{"formula": "Hf₃Pb₃N₈", "sg": "Imm2", "xc": "DFT (PBE)", "remark": "without LO-TO splitting", "ω_max(Γ) [cm^-1]": 710}
{"formula": "Al₅Ni₂", "sg": "P6₃/mmc", "xc": "SevenNet-l3i5 (machine-learned potential)", "remark": "without LO-TO splitting", "ω_max(Γ) [cm^-1]": 431}
{"formula": "Ti₂AgScO₆", "sg": "I4̄2m", "xc": "PET-OMat-S (machine-learned potential)", "remark": "without LO-TO splitting", "ω_max(Γ) [cm^-1]": 777}
{"formula": "Ge3Si", "sg": "P3m1", "xc": "DFT (PBEsol)", "remark": "without LO-TO splitting", "ω_max(Γ) [cm^-1]": 392}
{"formula": "Cd₂SeTe", "sg": "P4̄m2", "case": "biaxially strained by +1% in the (001) plane", "xc": "PET-MAD-S 1.6 (machine-learned potential)", "remark": "without LO-TO splitting", "ω_max(Γ) [cm^-1]": 159}
{"formula": "VBO₃", "sg": "R3̄c", "case": "in the unit cell of CrBO₃", "xc": "DFT (PBEsol)", "remark": "without LO-TO splitting", "ω_max(Γ) [cm^-1]": 1209}
{"formula": "defect chalcopyrite Ga₂ZnSe₄", "experimental value": "highest zone-centre phonon = 259 cm⁻¹ (room-temperature Raman)", "xc": "PET-OMat-S (machine-learned potential)", "remark": "without LO-TO splitting", "ω_max(Γ) [cm^-1]": 239}
{"formula": "TaSbO₅", "sg": "Pm", "xc": "DFT (PBEsol)", "remark": "without LO-TO splitting", "ω_max(Γ) [cm^-1]": 870}
{"formula": "CdTeMoO₆", "sg": "P4̄2₁m", "case": "biaxially strained by +2% in the (001) plane", "xc": "r2SCAN+rVV10", "remark": "without LO-TO splitting", "ω_max(Γ) [cm^-1]": 968}
{"formula": "InScN₂", "sg": "R3̄m", "xc": "PET-OMat-S (machine-learned potential)", "remark": "without LO-TO splitting", "ω_max(Γ) [cm^-1]": 545}
{"formula": "AlLuGa₂O₆", "sg": "R3", "xc": "DFT (PBE)", "remark": "without LO-TO splitting", "ω_max(Γ) [cm^-1]": 658}
{"formula": "Al₂GaIn₂Sb₅", "sg": "R3m", "xc": "PBE+D3", "remark": "without LO-TO splitting", "ω_max(Γ) [cm^-1]": 319}
{"formula": "K2NiF4-type SnBa₂O₄", "case": "biaxially strained by +1.5% in the (001) plane", "xc": "DFT (PBEsol)", "remark": "without LO-TO splitting", "ω_max(Γ) [cm^-1]": 543}
{"formula": "WSnO₅", "sg": "Pmn2₁", "xc": "PET-OMAD-S (machine-learned potential)", "remark": "without LO-TO splitting", "ω_max(Γ) [cm^-1]": 960}
{"formula": "LuKS₂", "sg": "R3̄m", "case": "pressure: 0.5 GPa", "experimental value": "LuKS2 (R-3m) at ambient pressure: highest zone-centre phonon = 287 cm⁻¹ (single crystal, 300 K, Raman)", "xc": "DFT (PBE)", "remark": "without LO-TO splitting", "ω_max(Γ) [cm^-1]": 277}
{"formula": "In₃PAs₂", "sg": "I4̄m2", "xc": "DFT (PBE)", "remark": "without LO-TO splitting", "ω_max(Γ) [cm^-1]": 286}
{"formula": "Heusler Fe₂MnSi", "xc": "MACE-MPA-0 (machine-learned potential)", "remark": "without LO-TO splitting", "ω_max(Γ) [cm^-1]": 300}
{"formula": "ZrNbAu2", "sg": "Amm2", "xc": "PET-OMat-S (machine-learned potential)", "remark": "without LO-TO splitting", "ω_max(Γ) [cm^-1]": 173}
{"formula": "matlockite (PbFCl)", "sg": "P4/nmm", "case": "-3% biaxial strain in the (100) plane", "xc": "r2SCAN meta-GGA", "remark": "without LO-TO splitting", "ω_max(Γ) [cm^-1]": 303}
{"formula": "HfTiCN", "sg": "P4/mmm", "case": "biaxially strained by +1% in the (001) plane", "xc": "PET-OMat-S (machine-learned potential)", "remark": "without LO-TO splitting", "ω_max(Γ) [cm^-1]": 590}
{"formula": "SiGe", "sg": "Pmm2", "case": "biaxially strained by -1.5% in the (001) plane", "experimental value": "Si0.5Ge0.5 (diamond-type random alloy, Fd-3m): highest zone-centre phonon = 490 cm⁻¹ (film, 300 K, Raman scattering)", "xc": "GFN1-xTB (tight binding)", "remark": "without LO-TO splitting", "ω_max(Γ) [cm^-1]": 439}
{"formula": "CdCl2-type NiCl₂", "sg": "R3̄m", "case": "biaxially strained by +1% in the (0001) plane", "xc": "r2SCAN+rVV10", "remark": "without LO-TO splitting", "ω_max(Γ) [cm^-1]": 271}
{"formula": "WS2", "sg": "P63/mmc", "experimental value": "highest zone-centre phonon = 438 cm⁻¹ (at 300 K, by infrared reflectance, on a pressed pellet)", "xc": "PBE+D3(BJ)", "remark": "without LO-TO splitting", "ω_max(Γ) [cm^-1]": 438}
{"formula": "SrSnTi2O6", "sg": "Amm2", "xc": "MACE-MPA-0 (machine-learned potential)", "remark": "without LO-TO splitting", "ω_max(Γ) [cm^-1]": 687}
{"formula": "BiAgSbI", "sg": "R3m", "xc": "MACE-MPA-0+D3(BJ) (machine-learned potential)", "remark": "without LO-TO splitting", "ω_max(Γ) [cm^-1]": 127}
{"formula": "AlInN₂", "sg": "P3m1", "case": "in the unit cell of GaAlN₂", "xc": "DFT (PBEsol)", "remark": "without LO-TO splitting", "ω_max(Γ) [cm^-1]": 885}
{"formula": "cubic TiPbO₃", "sg": "Pm3̄m", "case": "in the unit cell of BaTiO₃", "experimental value": "unstrained TiPbO3 (tetragonal perovskite, P4mm): highest zone-centre phonon = 626.8 cm⁻¹ (ceramic, 300 K, unpolarised Raman)", "xc": "DFT (PBEsol)", "remark": "without LO-TO splitting", "ω_max(Γ) [cm^-1]": 442}
{"formula": "ZnMgO₂", "sg": "P6̄m2", "case": "biaxially strained by -0.5% in the (101̄0) plane", "xc": "DFT (PBEsol)", "remark": "without LO-TO splitting", "ω_max(Γ) [cm^-1]": 508}
{"formula": "Rb₆ClBr₅", "sg": "C2/m", "xc": "SevenNet-l3i5 (machine-learned potential)", "remark": "without LO-TO splitting", "ω_max(Γ) [cm^-1]": 101}
{"formula": "ScAlN2", "sg": "R3m", "case": "+0.75% biaxial strain in the (10-10) plane", "xc": "DFT (PBEsol)", "remark": "without LO-TO splitting", "ω_max(Γ) [cm^-1]": 676}
{"formula": "YRbS₂", "sg": "R3̄m", "case": "biaxially strained by -2% in the (112̄0) plane", "xc": "DFT (PBEsol)", "remark": "without LO-TO splitting", "ω_max(Γ) [cm^-1]": 279}
{"formula": "InTe", "sg": "C2/m", "xc": "PBE+D3(BJ)", "remark": "without LO-TO splitting", "ω_max(Γ) [cm^-1]": 183}